First-principles data

ordered Sc₀.₅Ga₀.₅N in P3m1, #156 by PBEsol => volume 12.8 Å³/atom
Ba3ZrSn2O9 in P4/mmm, +2.4% biaxial strain in the (001) plane by rigid-ion Morse (force field) => volume 14.8 Å³/atom
Co₃Fe₂Pt₃ in P4mm, #99, uniaxially strained by +1% along [100] by PBEsol => volume 12.6 Å³/atom
rocksalt BrNa in Fm-3m, #225 by CHGNet 0.3.0 (machine-learned potential) => volume 27.7 Å³/atom; vs measured: volume = 26.64 Å³/atom (diffraction)
L21 CuRh₂Sn by PW91 => volume 15.1 Å³/atom; vs measured: volume = 14.51 Å³/atom (diffraction)
B₆Ni₂₀Zr₃ in Fm-3m, #225 by PBE => volume 10.5 Å³/atom
AlGaIn₄N₆ in Cm, #8, uniaxially strained by -2.4% along [100] by r2SCAN => volume 13.7 Å³/atom
wurtzite InN in P63mc by PET-OMat-S (machine-learned potential) => volume 16.1 Å³/atom; vs measured: volume = 15.39 Å³/atom (diffraction)